Sr2TiSnO6 (space group I4/m), uniaxial [001] strain of +1.6%
functional: CHGNet 0.3.0+D3(BJ) (machine-learned potential)
average volume per atom: 12.8 A^3/atom

ScGa2PO7 (space group Cm), +1.5% uniaxial strain along [010]
functional: PBE
remark: doubtful
harmonic average of the effective mass of holes over crystal directions: 3.896 m0

ordered ZnS0.25Se0.75 (space group Pm)
functional: PBEsol
E_f: -0.69 eV per atom

PdAu3 (space group Pm-3m), on the lattice of NiAu3
functional: LDA
average DOS within approximately ±0.2 eV of the Fermi level: 0.325 states/eV per atom

ordered W0.5Mo0.5O3 (space group P2_1), under uniaxial strain of +3% in the [100] direction, other dimensions fixed
functional: PBE
theoretical E_g (direct): 0.896 eV

LaAgHf2O6 (space group P4/mmm)
functional: PBE
E_f: -2.98 eV per atom

HgZnSSe (space group P3m1)
functional: PBEsol
unit-cell edge length a: 4.049 Å
c-axis length: 20.22 Å
density: 6.543 g cm⁻³
mean nearest-neighbour distance: 2.458 Å
minimum first-shell distance around Se: 2.443 Å
longest Se–neighbour distance in the first coordination sphere: 2.628 Å

CuZr (space group Cm)
functional: r2SCAN
E_f: -0.15 eV per atom

InAl2As2Sb (space group Imm2), +0.8% uniaxial strain along [010]
functional: LDA
strain energy: 0.484 meV per atom
uniaxial stress (tension positive): 0.736 GPa

ScGa4Al3N8 (space group Pm), uniaxial [100] strain of -2%
functional: r2SCAN
theoretical E_g (direct): 3.112 eV

vacancy-ordered double perovskite K2PtBr6 (space group Fm-3m)
functional: PBEsol
average volume per atom: 29.5 A^3/atom
observed: volume = 30.80 Å³/atom (diffraction)

WHf3O8 (space group Cmmm)
functional: r2SCAN
remark: doubtful: it includes the strain energy of another functional's geometry
E_f: -3.28 eV per atom

2H-TaS2
functional: PBE+D3(BJ)
average volume per atom: 18.5 A^3/atom
observed: volume = 19.18 Å³/atom (diffraction)

La2YAl3O9 (space group P-3m1), uniaxial [11-20] strain of -0.8%
functional: r2SCAN
unit-cell edge length a: 5.308 Å
c-axis length: 6.505 Å
density: 6.221 g cm⁻³
mean nearest-neighbour distance: 2.023 Å
minimum first-shell distance around O: 1.868 Å
longest O–neighbour distance in the first coordination sphere: 1.885 Å

Cd4Zn4Te7Se (space group P3m1)
functional: PBEsol
harmonic average of the effective mass of holes over crystal directions: 0.183 m0

RhCd2 (space group P4/mmm), biaxial ε_∥ = +0.8%, (001) plane
functional: PBEsol
lowest optical phonon frequency at Γ (imaginary shown as negative): 80.64 1/cm

NbW3S8 (space group Pm)
functional: PET-OMAD-S (machine-learned potential)
remark: doubtful: it includes the strain energy of another functional's geometry
E_f: -0.77 eV per atom

chalcopyrite AgInS2 (space group I-42d), under biaxial strain of -3% in the (110) plane, other dimensions fixed
functional: r2SCAN
mean nearest-neighbour distance: 2.455 Å
minimum first-shell distance around Ag: 2.493 Å
longest Ag–neighbour distance in the first coordination sphere: 2.508 Å

312 MAX phase Ti3C2Ge
functional: PBEsol
average volume per atom: 12.0 A^3/atom

SnPbSi14 (space group P-42m)
functional: HSE06
theoretical E_g (direct): 0.427 eV

ordered Sc0.8Ga0.2N (space group C2/m), biaxial ε_∥ = +2%, (100) plane
functional: PBE
CBM effective mass: 0.34 m0

Heusler TiCo2Sn, at 4.5 GPa
functional: PBEsol
remark: doubtful: the average over energy may be far from the value at the Fermi level itself, and can even change the other way
spin polarisation of the electronic states near the Fermi level: 46.76 %

WZ AlAs
functional: PBEsol
lowest optical phonon frequency at Γ (imaginary shown as negative): 66.91 1/cm
ε_∞ (isotropic average): 9.594
isotropically averaged refractive index n(λ → ∞): 3.097
observed: AlAs (F-43m): electronic permittivity = 8.16; AlAs (sphalerite, F-43m): refractive index = 3.2 (at 540 nm)

GaAl2PAs2 (space group Cm), biaxial ε_∥ = -2.25%, (001) plane
functional: PBE
theoretical E_g (direct): 1.568 eV

beta-WP2, uniaxial [100] strain of -1.2%
functional: LDA
theoretical E_gap: 0.00 eV
observed: unstrained WP2 (Cmc21): band gap = 0 eV (a metal, no gap)

Li2PdAu (space group Fm-3m)
functional: rVV10
average DOS within approximately ±0.2 eV of the Fermi level: 0.252 states/eV per atom
mean Fermi velocity ⟨v_F⟩: 9.644 10⁵ m/s
arithmetic mean of the Voigt and Reuss shear moduli: 14.91 GPa
polycrystalline Young's modulus (Hill): 41.73 GPa
elastic modulus C11: 71.45 GPa
elastic modulus C12: 68.06 GPa

ordered WSe0.25Te1.75 (space group P3m1)
functional: HSEsol
theoretical E_gap: 0.99 eV

ordered HgS0.5Se0.5 (space group P3m1)
functional: SevenNet-0 (machine-learned potential)
E_f: -0.16 eV per atom

MgHfTiO5 (space group Amm2), under uniaxial strain of -3.6% in the [001] direction, other dimensions fixed
functional: PBEsol
remark: doubtful
strain energy: 14.78 meV per atom

Hf2TiVO8 (space group Cm), uniaxial [001] strain of -2.25%
functional: CHGNet 0.3.0+D3(BJ) (machine-learned potential)
average volume per atom: 13.1 A^3/atom

ScAuGe (space group P6_3mc), under biaxial strain of +3% in the (11-20) plane, other dimensions fixed
functional: PBEsol
remark: doubtful: the average over energy may be far from the value at the Fermi level itself, and can even change the other way
average DOS within approximately ±0.2 eV of the Fermi level: 0.318 states/eV per atom

CoNiIn (space group P3m1), biaxial ε_∥ = +2%, (0001) plane
functional: PBEsol
unit-cell edge length a: 4.287 Å
c-axis length: 5.144 Å
density: 9.427 g cm⁻³
mean nearest-neighbour distance: 2.520 Å
minimum first-shell distance around Co: 2.492 Å
longest Co–neighbour distance in the first coordination sphere: 3.045 Å